When MnNbP2 [P-3m1, trigonal] is calculated with rSCAN, the density of states within about 0.2 eV of the Fermi level is 0.574 states/eV per atom, the mean Fermi velocity is 3.659 10⁵ m/s, the spin polarisation near the Fermi level is -29.99 % and the largest spin moment on one atom is 2.724 μB.
We ran rigid-ion Morse (force field) on corundum-type chromia (+0.5% biaxial strain in the (11-20) plane) and found that its volume is 9.9 Å³/atom. In experiments on unstrained Cr2O3 (R-3c), the volume is 9.62 Å³/atom (diffraction).
When ordered In0.2Al0.8P0.6As0.4 [R3m, rhombohedral] (+2.4% biaxial strain in the (0001) plane, other dimensions held) is calculated with PET-OMat-S (machine-learned potential), the energy relative to the unstrained cell is 13.68 meV/atom and the mean in-plane stress, positive in tension is 3.773 GPa.
We ran PET-OMat-S (machine-learned potential) on Co2FeSi [Fm-3m, cubic] and found that its shear modulus (Hill average) is 66.03 GPa, its Young's modulus (Hill average) is 177.1 GPa, its elastic constant C11 is 221.0 GPa, its elastic constant C12 is 167.7 GPa, its elastic constant C44 is 119.2 GPa and its Poisson's ratio (Hill average) is 0.341.
We ran PET-MAD-S 1.6 (machine-learned potential) on Ge2Si9C [P3m1, trigonal] and found that its elastic constant C44 is 53.86 GPa.
We ran GGA-PBEsol on a sheet of WNBr (remark: doubtful) and found that its work function is 5.26 eV.
When ordered Hg0.5Zn0.5S0.75Se0.25 [P3m1, trigonal] is calculated with PET-OMat-S (machine-learned potential), the volume is 24.4 Å³/atom.
When scandium tantalate [C2/c, monoclinic] is calculated with MS2 (remark: doubtful: it includes the strain energy of another functional's geometry), the energy relative to the P-4m2 structure is -105.5 meV/atom.
We ran PBE+D3(BJ) on 2H-tungsten diselenide (-1% biaxial strain in the (0001) plane) and found that its lattice constant a is 3.245 Å, its lattice constant c is 12.82 Å, its density is 9.709 g/cm³, its mean distance to the nearest neighbour is 2.528 Å, its shortest distance from Se to its first shell of neighbours is 2.528 Å and its longest distance from Se to its first shell of neighbours is 2.528 Å. In experiments on unstrained WSe2 (2H hexagonal, P63/mmc), a = 3.282, c = 12.96 Å (quoted from earlier work). In experiments on unstrained WSe2 (hexagonal, P63/mmc), the density is 9.2 g/cm³ (298 K).
We ran GGA-PBE on a freestanding sheet of W2MoS5Se (-0.5% uniaxial strain along a shortest lattice vector) (remark: doubtful) and found that its ionization energy is 5.78 eV.
When RuCuAl2 [Cmmm] (on the lattice of CoCuAl2) is calculated with LDA, the density of states within about 0.4 eV of the Fermi level is 0.506 states/eV per atom.
We ran r²SCAN on In2Se [I4/mmm] (remark: doubtful: it relaxed to a cell whose proportions differ from the given one's by over 8%) and found that its volume is 31.6 Å³/atom.
When HfSiO4 [Pmn21] is calculated with GGA-PBE (remark: doubtful: it includes the strain energy of another functional's geometry), the formation energy is -2.93 eV/atom. As measured, HfSiO4 (hafnon (zircon structure), I41/amd) has a formation enthalpy of -2050.6 kJ/mol (298 K, drop solution calorimetry).
When SnCSi6 [R3m, rhombohedral] (+1.5% biaxial strain in the (0001) plane, other dimensions held) is calculated with GGA-PBE, the mean distance to the nearest neighbour is 2.198 Å, the shortest distance from C to its first shell of neighbours is 2.051 Å and the longest distance from C to its first shell of neighbours is 2.051 Å.
We ran GGA-PBEsol on K2CuBiI6 [Fm-3m, cubic] and found that its formation energy is -0.90 eV/atom.
When ordered Hg0.5Mg0.5Se [P3m1, trigonal] is calculated with PET-OMat-S (machine-learned potential) (remark: without LO-TO splitting), the highest zone-center phonon frequency is 257 cm-1.
We ran GGA-PBE on B2 TiRu [Pm-3m] (+2.4% biaxial strain in the (111) plane) and found that its lowest optical phonon at the zone centre (negative if imaginary) is 197.1 cm⁻¹.
We ran HSE06@PBE on GaAlO3 [R3c, rhombohedral] (-2% biaxial strain in the (0001) plane) and found that its theoretical smallest direct gap is 5.655 eV. Experiment gives GaAlO3 (alloy, R-3c) a band gap of 6.45 eV (film, XPS energy-loss onset).
When PdMg [P4/mmm] is calculated with GGA-PBE, the density of states within about 0.2 eV of the Fermi level is 0.328 states/eV per atom and the mean Fermi velocity is 7.675 10⁵ m/s.
When Si2CO6 [C222, orthorhombic] is calculated with LDA (remark: doubtful), the hole mass (harmonic mean over directions) is 2.326 m_e.
We ran PBE+D3(BJ) on NbMoS2Se2 [P3m1, trigonal] (-2.4% biaxial strain in the (0001) plane) and found that its volume is 18.4 Å³/atom.
When TiTa [Cmmm] (+1% biaxial strain in the (010) plane, other dimensions held) is calculated with GGA-PBE, the mean distance to the nearest neighbour is 2.852 Å, the shortest distance from Ti to its first shell of neighbours is 2.852 Å and the longest distance from Ti to its first shell of neighbours is 2.869 Å.
We ran GGA-PBE on TiNbSiGe [Pmmm, orthorhombic] (+3% uniaxial strain along [001]) and found that its density of states within about 0.2 eV of the Fermi level is 0.574 states/eV per atom.
When ordered Zr2Al0.5In0.5N [P-6m2, hexagonal] is calculated with GGA-PBEsol, the volume is 16.6 Å³/atom.